DFT (PBEsol) gives GeSi4 [R3m] (+3% uniaxial strain along [0001], other dimensions held) a mean NN distance of 2.386 Å, a shortest center-to-vertex distance in the Si coordination polyhedron of 2.379 Å and a longest Si–neighbour distance in the first coordination sphere of 2.452 Å.
DFT (r2SCAN) gives Mg2CdCaSe4 [Cm] (+2% biaxial strain in the (001) plane) an a of 16.34 Å, a b-axis length of 4.441 Å, a length of lattice vector c of 7.407 Å, a density ρ of 3.645 g/cm3, a mean NN distance of 2.622 Å and a shortest center-to-vertex distance in the Mg coordination polyhedron of 2.567 Å.
DFT (PBE) gives WGe [#187] (remark: without LO-TO splitting) a highest-frequency Γ mode without LO–TO splitting of 267 cm⁻¹.
DFT-LDA predicts that InTe [#194] has a V/N of 33.9 Å³ per atom. In the lab, InTe (Fm-3m) shows a volume of 29.22 Å³/atom (diffraction).
DFT (PBEsol) gives ordered Na0.5Li0.5NbO3 [#146] ((11-20) plane strained biaxially by +3%, remaining dimensions unchanged) a strain energy per atom of 9.690 meV per atom and a mean in-plane normal stress in the tension-positive convention of 4.189 GPa.
DFT (PBEsol) gives SrZn2N2 [#10] (uniaxial strain ∥ [100]: +0.8%) a density of electronic states g(E) within roughly 0.2 eV on either side of the Fermi level of 0.210 states/eV per atom, a strain energy per atom of 0.234 meV per atom and an axial stress under uniaxial loading (tensile positive) of 0.757 GPa.
DFT (PBE) predicts that tetragonal WSi2 [I4/mmm] (+1% biaxial strain in the (001) plane) has a V/N of 13.9 Å³ per atom. When unstrained WSi2 (I4/mmm) is measured, the volume is 13.48 Å³/atom (diffraction).
PET-OMAD-S (machine-learned potential) gives rock salt ZrN (uniaxial strain ∥ [001]: +0.75%) (remark: without LO-TO splitting) a highest-frequency Γ mode without LO–TO splitting of 501 cm⁻¹.
WC predicts that CaF2-type NiSi2 has a density of electronic states g(E) within roughly 0.2 eV on either side of the Fermi level of 0.293 states/eV per atom and an average v_F of 6.651 10⁵ m/s.
MACE-MPA-0 (machine-learned potential) gives Cr2Te3 [R-3] a wavenumber of the lowest-lying optical phonon at the Brillouin zone centre (negative if imaginary) of 77.22 cm⁻¹.
DFT (PBEsol) gives FeCoPdNi [Pmmm] (+3% biaxial strain in the (100) plane, other dimensions held) a mean NN distance of 2.563 Å, a shortest center-to-vertex distance in the Ni coordination polyhedron of 2.563 Å and a longest Ni–neighbour distance in the first coordination sphere of 2.648 Å.
DFT (PBEsol) predicts that Bi2Se2Te [I-4m2] has a ΔE_f of -0.05 eV per atom. When Bi2Se2Te (R-3m) is measured, the formation enthalpy is -128 kJ/mol.